tetragonal SrSiN₂ (I4̄2d) by r²SCAN -> average volume per atom 13.1 Å³ per atom [experiment: SrSiN2 (P21/c): volume = 13.81 Å³/atom (diffraction)]
monoclinic CsVS₂ (C2/c), on the lattice of CsVSe2 by GGA-PBEsol -> net spin moment 0.11 μ_B/atom
Cu2Si (Cmcm) by vdW-DF-cx -> formation energy per atom -0.05 eV atom⁻¹
Mg2Hg3Se3Te2 (R3m), +3% biaxial strain in the (0001) plane, other dimensions held by B3PW91 -> calculated direct band gap 0.305 eV
rhombohedral In₃B₃AlAs₇ (R3m) by MACE-MPA-0 (machine-learned potential) -> Voigt–Reuss–Hill shear modulus 20.76 GPa, VRH-averaged elastic modulus E 56.33 GPa, elastic modulus C11 93.97 GPa, elastic modulus C12 47.94 GPa, elastic modulus C13 47.05 GPa, elastic modulus C33 120.5 GPa
CsH2SI (Pmma) by PET-OMat-S (machine-learned potential) (remark: doubtful: it relaxed to a cell whose proportions differ from the given one's by over 8%) -> Voigt–Reuss–Hill shear modulus 1.95 GPa, VRH-averaged elastic modulus E 5.30 GPa, Poisson's ratio (Voigt–Reuss–Hill average) 0.358, longitudinal acoustic velocity (polycrystalline average) 1.866 km s⁻¹, polycrystalline shear wave velocity 0.877 km s⁻¹, Debye temperature (elastic) 87.05 K
rhombohedral YHgNS (R3̄m) by optB86b-vdW -> calculated energy gap 0.18 eV
ZrNbAs2 (P-6m2) by MS-PBEl -> formation energy per atom -0.82 eV atom⁻¹
rhombohedral ZnAlSbTe (R3m) by GGA-PBEsol -> K0 52 GPa
rhombohedral TaW₄ (R3̄m), +2% biaxial strain in the (11-20) plane by r²SCAN -> length of lattice vector a 4.560 Å, c-axis lattice parameter 14.10 Å, mass density 18.33 g/cm3, nearest-neighbor distance averaged over all atoms 2.738 Å, d_min(Ta–first shell) 2.757 Å, longest Ta–neighbour distance in the first coordination sphere 2.846 Å
monoclinic NaTl₄Br₃I₂ (C2/m) by HSE (remark: doubtful) -> hole conductivity effective mass (directional harmonic mean) 1.235 m0
YRh4CuGa2 (P4/mmm) by GGA-PBEsol (remark: without LO-TO splitting) -> maximum zone-center phonon frequency (no LO-TO splitting) 252 cm-1
rhombohedral Cd₃Sn₂Se₂Te₃ (R3m) by GGA-PBEsol -> average volume per atom 26.5 Å³ per atom
In3GaP3As (Cm), +1.2% biaxial strain in the (001) plane by evGW@r²SCAN -> calculated energy gap 1.08 eV
tetragonal WNi₃In₂ (P4/mmm) by r²SCAN -> formation energy per atom 0.03 eV atom⁻¹
AgCd2InS4 (I-42m), at 1.5 GPa by HSE -> (V − V0)/V0 -2.428 %
orthorhombic RuB₂ (Pmmn), +2.25% shear strain between [001] and [100] by GGA-PBEsol -> density of states within about 0.2 eV of the Fermi energy 0.211 states/eV per atom, strain energy per atom 1.369 meV/atom, shear stress 2.232 GPa
tetragonal K₂HfBrI₅ (I4mm) by HSE -> calculated direct band gap 2.949 eV
monoclinic Ti₂Ta₄N₃ (Cm) by r²SCAN -> average volume per atom 12.9 Å³ per atom
cubic Hf₂MoPt (Fm3̄m) by r²SCAN -> length of lattice vector a 6.579 Å, mass density 15.11 g/cm3, nearest-neighbor distance averaged over all atoms 2.849 Å
L12 Mg₃In by r²SCAN -> mass density 3.506 g/cm3, nearest-neighbor distance averaged over all atoms 3.156 Å, length of lattice vector a 4.463 Å, avg. NN distance at the Mg site (12 neighbors) 3.156 Å
MnSi (Pm-3m) by LDA -> K0 262 GPa [experiment: MnSi (P213): bulk modulus = 164 GPa]
Be4S3O (P-43m) by LDA (remark: doubtful: it includes the strain energy of another functional's geometry) -> energy relative to the composition-weighted average of BeS and BeO in their F4̄3m forms 175.5 meV/atom
monoclinic Ga₂AlP₂N (Cm) by r²SCAN -> K0 109 GPa